Computed values

YCrO3 (Pnma) by DFT-PBE (remark: not the ground state) → cell volume per atom 11.2 Å3/atom
Sn$_2$CGe (R3m) by PET-MAD-S 1.6 (machine-learned potential) → bulk modulus K 72 GPa
InAlGa2As2Sb2 (Pm) by DFT-r2SCAN (remark: doubtful: it includes the strain energy of another functional's geometry) → E$_f$ -0.32 eV atom⁻¹
PdPtTe$_2$ (P$\bar{3}$m1) by revPBE → E$_f$ -0.28 eV atom⁻¹
chalcopyrite CuInS2 (I-42d) by DFT-PBEsol → cell volume per atom 20.8 Å3/atom; vs expt.: volume 21.04 Å³/atom (diffraction)
YLuO$_3$ (P3m1) by DFT-r2SCAN → cell volume per atom 13.2 Å3/atom
GeMo2SnTe6 (R3), -1.5% biaxial strain in the (0001) plane, other dimensions held by DFT (LDA) → density of electronic states g(E) within roughly 0.2 eV on either side of the Fermi level 1.278 states/eV per atom, maximum local spin moment 0.000 Bohr magnetons
WMoO6 (P4mm) by DFT-r2SCAN (remark: doubtful) → conduction-band effective mass 0.26 m_0
YRu$_3$SnSi (P$\bar{6}$m2) by DFT-PBE → E$_f$ -0.32 eV atom⁻¹
Hf$_3$ZrO$_8$ (Amm2), ε_[001] = +1%, uniaxial by MACE-MPA-0 (machine-learned potential) → strain energy per atom 0.879 meV/atom, uniaxial stress (tension positive) 2.415 GPa
Zn$_3$In$_2$S$_6$ (P3m1), +2.4% isotropic strain within the (0001) plane by PBE+D3(BJ) → lowest zone-centre optic mode frequency (negative when imaginary) 33.21 cm-1
ScB$_7$N$_8$ (P$\bar{6}$m2) by r2SCAN+rVV10 → density of electronic states g(E) within roughly 0.4 eV on either side of the Fermi level 0.086 states/eV per atom
Ba$_2$Fe$_4$S$_3$Se$_3$ (Amm2) by SevenNet-l3i5 (machine-learned potential) → lowest zone-centre optic mode frequency (negative when imaginary) 20.13 cm-1
tin(II) oxide (Pmn2$_1$) by r2SCAN+rVV10 → G$_{VRH}$ 15.15 GPa, Hill-averaged Young's modulus 36.50 GPa, VRH Poisson's ratio 0.205
MoCrSe$_6$ (Pm) by PBE+D3(BJ) → cell volume per atom 26.5 Å3/atom
WMoS$_2$Se$_2$ (P$\bar{6}$m2), at a pressure of 4 GPa by SevenNet-l3i5+D3(BJ) (machine-learned potential) (remark: without LO-TO splitting) → highest phonon wavenumber at q = 0 (without LO–TO splitting) 450 cm-1